DFT results

With GGA-PBEsol, we obtain for ScInN₂ [P4/mmm] (ε = +1% along [110], all other strain components zero) a computed direct gap E_g,dir of 0.787 eV.
Calculations on Ga₃AlO₆ [Cm] (10 GPa) with HSE06@PBE yield a computed direct gap E_g,dir of 4.652 eV. In the lab, Al0.5Ga1.5O3 (alloy, monoclinic beta, C2/m) shows a band gap of 5.15 eV (film, XPS energy loss onset).
With GW (G0W0@PBE), we obtain for PtS2 [P63mc] a computed direct gap E_g,dir of 1.551 eV.
Calculations on CaAl₂HfO₆ [P4/mmm] with DFT-LDA yield a computed direct gap E_g,dir of 2.892 eV.
With GGA-PBEsol, we obtain for InGaP₂ [P3m1] a computed direct gap E_g,dir of 0.605 eV. When Ga0.5In0.5P (alloy, F-43m) is measured, the band gap is 1.85 eV (direct).
With LDA (VWN), we obtain for a sheet of GeSnF₂I₂ a computed direct gap E_g,dir of 2.010 eV.
With revPBE, we obtain for AlN (aluminium nitride) [Fm-3m] a computed direct gap E_g,dir of 5.697 eV. Measurements on AlN (F-43m) find a smallest direct gap of 5.93 eV (film, spectroscopic ellipsometry).
Calculations on Al₄S₃Se₃ [P2/m] with HSE06@PBE yield a computed direct gap E_g,dir of 1.356 eV.